Computed values

PbV₂O₆ (lead(II) metavanadate) (space group Pnma) | hybrid DFT (HSE06) | computed band gap: 3.4 eV [experiment: band gap = 2.6 eV]